DFT results

La2PtPdP2 [P-6m2], -2% biaxial strain in the (0001) plane | SOGGA | density of states within about 0.2 eV of the Fermi energy 0.479 states/eV per atom | average in-plane stress (tensile positive) -5.172 GPa
tetragonal Ta2CrIr [P4/mmm], P = 4 GPa | MACE-MPA-0 (machine-learned potential) (remark: without LO-TO splitting) | highest-frequency Γ mode without LO–TO splitting 203 cm⁻¹
orthorhombic LaIn [Cmcm] | MACE-MPA-0 (machine-learned potential) | lowest optical-branch frequency at the BZ center (negative for an imaginary mode) 54.35 cm⁻¹
tetragonal LaCo2B2 [I4/mmm], P = 3 GPa | LDA | computed bandgap 0.00 eV; vs experiment: LaCo2B2 (I4/mmm) at ambient pressure: band gap 0 eV (metallic, no gap)
tetragonal Cu2ZnCl4 [I-42m] | MACE-MPA-0+D3(BJ) (machine-learned potential) (remark: without LO-TO splitting) | highest-frequency Γ mode without LO–TO splitting 278 cm⁻¹
orthorhombic PtCo2NiGe2 [Pmm2] | TM (remark: doubtful: it includes the strain energy of another functional's geometry) | mixing energy relative to PtNi3Ge2 and PtCo3Ge2 in the P4mm structure 9.689 meV per atom
triclinic ZnInGaTe3S [P1] | PBEsol | computed bandgap 0.87 eV
rhombohedral Pb4CdSTe4 [R-3m], P = 8 GPa | PBEsol (remark: without LO-TO splitting) | highest-frequency Γ mode without LO–TO splitting 217 cm⁻¹